Benchmark for C10H8BrNO3 (P21)

Volume
- lab: 10.64 Å³/atom (100 K, diffraction)
- calculated, r2SCAN+rVV10: 10.26 Å³/atom